First-principles data

At the r²SCAN level, B3 ZnO (-1.2% [110] uniaxial strain) shows a cell volume per atom of 11.8 Å³/atom. In experiments on unstrained ZnO (P63mc), the volume is 11.90 Å³/atom (293 K, diffraction). According to r²SCAN+D3(BJ), CsCl-type CsBr (space group Pm-3m) has a cell volume per atom of 39.4 Å³/atom. At the MACE-MPA-0 (machine-learned potential) level, trigonal B1 Ga1 P1 Sb1 (space group P3m1) (-1.5% [0001] uniaxial strain) shows a cell volume per atom of 19.7 Å³/atom. According to AM05, tetragonal PtS (-3% biaxial strain parallel to (001)) has a cell volume per atom of 17.7 Å³/atom. In experiments on unstrained PtS (P42/mmc), the volume is 18.36 Å³/atom (diffraction). At the PBEsol+D3 level, β-H$_{2}$CdO$_{2}$ (+2% biaxial strain parallel to (0001)) shows a cell volume per atom of 9.4 Å³/atom. In experiments on unstrained H2CdO2 (Cm), the volume is 9.85 Å³/atom (diffraction). At the rSCAN level, alpha-GeTe shows a cell volume per atom of 27.9 Å³/atom. Experiment gives GeTe (Fm-3m) a volume of 27.16 Å³/atom (diffraction). According to PW91, trigonal Cu1 Ru2 (space group P-3m1) has a cell volume per atom of 13.6 Å³/atom. According to PET-OMAD-S (machine-learned potential), monoclinic ordered Ta$_{0.75}$Nb$_{0.25}$P (space group C2) has a cell volume per atom of 15.5 Å³/atom. At the LDA level, hexagonal N4 Nb1 Ti1 Zr2 (space group P-6m2) shows a cell volume per atom of 10.6 Å³/atom. According to r²SCAN+D3(BJ), rock-salt LiCl has a cell volume per atom of 16.3 Å³/atom. When it is measured, the volume is 17.00 Å³/atom (diffraction). According to Tersoff (force field), Ga1 N1 (-0.75% biaxial strain parallel to (0001)) has a cell volume per atom of 11.3 Å³/atom. In experiments on unstrained Ga1 N1 (P63mc), the volume is 11.52 Å³/atom (diffraction). According to PBE, wurtzite CdSe (space group P63mc) (at 2 GPa) has a cell volume per atom of 28.9 Å³/atom. As measured, CdSe (P63mc) at ambient pressure has a volume of 28.05 Å³/atom (diffraction). At the PET-OMat-S (machine-learned potential) level, ferroselite (FeSe$_{2}$) (under 2 GPa pressure) shows a cell volume per atom of 16.3 Å³/atom. As measured, FeSe2 (Pnnm) at ambient pressure has a volume of 16.51 Å³/atom (148 K, diffraction). According to LDA, tetragonal C1 N1 Ta1 Ti1 (space group P4/mmm) has a cell volume per atom of 10.0 Å³/atom. At the revPBE+D3(BJ) level, hawleyite (CdS) (+2% biaxial strain parallel to (111)) shows a cell volume per atom of 25.2 Å³/atom. Measurements on unstrained CdS (F-43m) find a volume of 24.81 Å³/atom (diffraction). According to LDA, cubic Ga1 Li2 Rh1 (space group F-43m) has a cell volume per atom of 12.6 Å³/atom. Experiment gives it a volume of 13.72 Å³/atom (diffraction). At the PET-OMAD-S (machine-learned potential) level, rutile MgF2 (space group P42/mnm) (at 6 GPa) shows a cell volume per atom of 10.4 Å³/atom. As measured, MgF2 (P42/mnm) at ambient pressure has a volume of 10.87 Å³/atom (diffraction). According to PET-OMAD-S (machine-learned potential), rhombohedral ordered Na$_{0.5}$Li$_{0.5}$NO$_{3}$ (space group R-3) has a cell volume per atom of 10.9 Å³/atom. At the GFN1-xTB (tight binding) level, Cu (space group Fm-3m) (at 4.5 GPa) shows a cell volume per atom of 13.2 Å³/atom. In the lab, Cu (Fm-3m) at ambient pressure shows a volume of 11.79 Å³/atom (293 K, diffraction). According to r²SCAN, tetragonal Ge2 Ta1 Ti1 (space group P4/mmm) has a cell volume per atom of 17.6 Å³/atom. At the PBE level, monoclinic ordered Cd$_{0.5}$Hg$_{0.5}$S (space group Cm) shows a cell volume per atom of 26.7 Å³/atom. At the r²SCAN level, AlB2-type ZrB$_{2}$ (under 2.5 GPa pressure) shows a cell volume per atom of 10.2 Å³/atom. Experiment gives ZrB2 (P6/mmm) at ambient pressure a volume of 10.18 Å³/atom (diffraction). According to PBEsol, δ-WN (space group P-6m2) has a cell volume per atom of 10.1 Å³/atom. When it is measured, the volume is 10.23 Å³/atom (diffraction). At the PBEsol level, cubic ordered AlSb$_{0.25}$P$_{0.75}$ (space group P-43m) shows a cell volume per atom of 22.4 Å³/atom. At the PBE level, sulvanite Cu3NbSe4 (space group P-43m) shows a cell volume per atom of 23.8 Å³/atom. At the AM05 level, rock-salt ScSe (space group Fm-3m) shows a cell volume per atom of 19.7 Å³/atom. Experimentally, ScSe (Fm-3m) has a volume of 20.09 Å³/atom (diffraction). At the LDA level, trigonal Mg2 Sb2 Sr1 (space group P-3m1) shows a cell volume per atom of 28.5 Å³/atom. Measurements on it find a volume of 29.96 Å³/atom (diffraction). According to PET-OMAD-S (machine-learned potential), antifluorite Na2S (space group Fm-3m) has a cell volume per atom of 23.0 Å³/atom. As measured, Na2S (Fm-3m) has a volume of 23.39 Å³/atom (diffraction). At the PBEsol level, ZnCd3Se4 (space group Cm) shows a cell volume per atom of 26.7 Å³/atom. According to MEAM (force field), Ag (under 4.5 GPa pressure) has a cell volume per atom of 16.3 Å³/atom. Experiment gives Ag (Fm-3m) at ambient pressure a volume of 17.05 Å³/atom (293 K, diffraction). At the r²SCAN+D3(BJ) level, tetragonal In4 Sr1 (space group I4/mmm) shows a cell volume per atom of 28.6 Å³/atom. According to PET-OMAD-S (machine-learned potential), monoclinic ZrO2 (space group P21/c) (at 6 GPa) has a cell volume per atom of 11.1 Å³/atom. Experimentally, ZrO2 (P21/c) at ambient pressure has a volume of 11.88 Å³/atom (diffraction).